Crystal  Symmetry  Functional  Cell volume per atom [Å3/atom]  experimental value
Cd$_2$S$_4$Si  I-42m, tetragonal  r2SCAN+rVV10  24.2  -
SrRh2Sn2  P4/nmm  r2SCAN+rVV10  21.9  -
Ag7Sn  P-6m2  r2SCAN+rVV10  17.6  -
GeN$_3$Sr$_3$  R-3, rhombohedral  hybrid DFT (HSE06)  18.9  -
Zr5GaSn3  P63/mcm  DFT (r2SCAN)  21.4  volume = 21.21 Å³/atom (diffraction)
CuAu-ordered copper gallium telluride  -  hybrid DFT (HSE06)  27.6  -
Ag$_2$MnO$_8$RaV$_2$  P-3, trigonal  r2SCAN+U  14.2  -
KNbO$_5$Ti  Pnma, orthorhombic  r2SCAN+rVV10  13.8  -
Cu$_2$HfTe$_3$  C2/m, monoclinic  DFT (r2SCAN)  25.1  volume = 24.42 Å³/atom (diffraction)
AuZr$_2$  C2/m, monoclinic  DFT (r2SCAN)  21.0  AuZr2 (I4/mmm): volume = 20.52 Å³/atom (diffraction)
AsPt  P2$_1$/c, monoclinic  DFT (r2SCAN)  18.0  -
Be$_2$O$_5$Sr$_3$  P2$_1$/c, monoclinic  DFT (r2SCAN)  13.9  -
Li$_4$O$_{12}$V$_7$  P-1, triclinic  r2SCAN+U  9.5  -
CuTe$_4$Y$_5$  C2/m, monoclinic  r2SCAN+rVV10  28.0  -
TlYTe4  P4/nbm  DFT (r2SCAN)  33.8  -
O$_8$Rb$_2$V$_3$  P4bm, tetragonal  DFT (r2SCAN)  17.1  -
Ba$_4$F$_3$O  R-3m, rhombohedral  DFT (r2SCAN)  22.1  -
SrGa2Te4  Cccm  r2SCAN+rVV10  32.8  volume = 32.54 Å³/atom (diffraction)
Sr3Pd2Au3  Cmcm  DFT (r2SCAN)  25.9  -
CuS$_4$Y$_5$  C2/m, monoclinic  hybrid DFT (HSE06)  21.4  -
potassium tetraperoxotantalate  I-42m, tetragonal  DFT (r2SCAN)  15.0  -
MnGa2Se4  I-4  DFT (r2SCAN)  25.2  volume = 24.76 Å³/atom (diffraction)
Ge$_2$Te$_3$  C2/m, monoclinic  r2SCAN+rVV10  35.3  -
Ca2Au6Ge3  R-3c  DFT (r2SCAN)  20.2  -